Simulation summary

NaLi2AlF6 [R-3]
functional: MS-B86bl
cell volume per atom: 11.1 Å³/atom

wurtzite ZnTe [P63mc]
functional: HSE06 hybrid DFT
calculated band gap Eg: 2.25 eV
expt.: ZnTe (P63mc): band gap 2.3 eV (nanostructure, micro-photoluminescence of single nanowires at room temperature)

ordered Sn0.375Si0.125Ge0.5 [Pmm2]
functional: r2SCAN meta-GGA
softest optical mode frequency at q = 0 (negative if unstable): 42.91 cm-1

In2Se [P-3m1], (11-20) plane strained biaxially by -1.5%
functional: MACE-MPA-0 (machine-learned potential)
strain energy per atom: 2.187 meV atom⁻¹
half-trace of the in-plane stress tensor (compression negative): -0.836 GPa

SiSeS [I212121]
functional: PET-OMAD-S (machine-learned potential)
cell volume per atom: 23.6 Å³/atom

Rb2LiAlF6 [P-3m1], (11-20) biaxial strain, ε∥ = -3%, ε⊥ = 0
functional: r2SCAN meta-GGA
softest optical mode frequency at q = 0 (negative if unstable): 68.48 cm-1

Ta2Nb3W [R-3m]
functional: PET-OMat-S (machine-learned potential)
cell volume per atom: 18.6 Å³/atom

Mg3CdTeS3 [R3m]
functional: vdW-DF3-opt2
direction-averaged hole mass mh (harmonic mean): 0.559 m0
highest zone-center phonon frequency of the computed cell: 318.9 cm-1
energy relative to the composition-weighted average of Mg3CdTe4 and Mg3CdS4 in their P-43m forms: 38.61 meV atom⁻¹

Sr2PdPtSn6 [Amm2]
functional: PET-OMAD-S (machine-learned potential)
formation energy: -0.63 eV per atom

Ta2Nb2NiPd [P4mm]
functional: optB88-vdW
calculated band gap Eg: 0.00 eV

GdOH [P4/nmm]
functional: GGA-PBEsol
cell volume per atom: 11.0 Å³/atom

MgHgSi2As4 [I-4]
functional: GGA-PBEsol
bulk modulus K: 65 GPa

BSi2Sb [I-42d]
functional: HSE06 hybrid DFT
remark: doubtful
calculated band gap Eg: 0.24 eV

Ti2V3S4Se6 [P3m1], at the lattice parameters of Ti2Sn3S4Se6
functional: HSE06 hybrid DFT
density of states within about 0.4 eV of the Fermi energy: 0.275 states/eV per atom
spin polarization around the Fermi energy: 73.38 %
largest local spin magnetic moment μ_spin: 1.833 μB

CsK2InCl6 [R3], (0001) plane strained biaxially by -2%
functional: DFT-LDA
strain energy per atom: 2.223 meV atom⁻¹
half-trace of the in-plane stress tensor (compression negative): -0.564 GPa

Rh2Ga2Sn [P-3m1]
functional: GGA-PBEsol
bulk modulus K: 139 GPa